## SiGe7 (space group P3m1)
Tersoff (force field) results
lowest zone-center optical phonon frequency (negative if imaginary): 74.57 cm⁻¹

## aleksite (Bi2PbS2Te2)
DFT-HSE06 results
theoretical lowest direct band-gap energy E_dir: 0.744 eV

## ZrSiC2 (space group P3m1)
DFT-PBEsol results
lowest zone-center optical phonon frequency (negative if imaginary): 165.5 cm⁻¹

## ordered CdSe0.5Te0.5 (space group P-4m2)
SCAN results
theoretical lowest direct band-gap energy E_dir: 0.709 eV

## TaTi4C5 (space group I4/mmm)
DFT-PBE results
theoretical band gap: 0.0 eV

## KHF2 (potassium hydrogen fluoride) (space group I4/mcm), +2.4% biaxial strain in the (110) plane
DFT-PBE results
E_strain: 2.908 meV per atom
half-trace of the in-plane stress tensor (compression negative): 1.321 GPa

## Hf3CN2 (space group P-3m1), +2% uniaxial strain along [0001]
DFT-r2SCAN results
N(E) within ~0.2 eV of EF: 0.262 states/eV per atom

## SnCdCu2O4 (space group P-3m1), -0.75% biaxial strain in the (0001) plane
DFT-PBEsol results
magnetization M: 0.1 μ_B/atom

## NbHfY2O7 (space group Cm)
AM05 results
N(E) within ~0.4 eV of EF: 0.145 states/eV per atom

## NbZr2HfO8 (space group P-4m2), +2% uniaxial strain along [100]
DFT-PBEsol results
E_strain: 3.337 meV per atom
σ (uniaxial, tension positive): 5.142 GPa

## Ru3Ga4 (space group C2/m), -1% biaxial strain in the (100) plane
DFT-PBEsol results
N(E) within ~0.2 eV of EF: 0.747 states/eV per atom
E_strain: 1.275 meV per atom
half-trace of the in-plane stress tensor (compression negative): -1.346 GPa

## LiF (space group Fm-3m), -0.8% uniaxial strain along [001]
WC results
CBM effective mass: 0.89 m₀

## Sn5GeSi4 (space group R3m)
DFT-r2SCAN results
remark: doubtful: it includes the strain energy of another functional's geometry
formation enthalpy: 0.2 eV per atom

## Fe3AgCs2F12 (space group C2/m)
PBE+U results
cell volume per atom: 17 Å³/atom

## HgNa2SiO4 (space group C2221)
HSE06@PBE results
theoretical lowest direct band-gap energy E_dir: 3.251 eV

## spinel cadmium indate
DFT-PBEsol results
cell volume per atom: 14 Å³/atom
measured: volume = 13.75 Å³/atom (diffraction)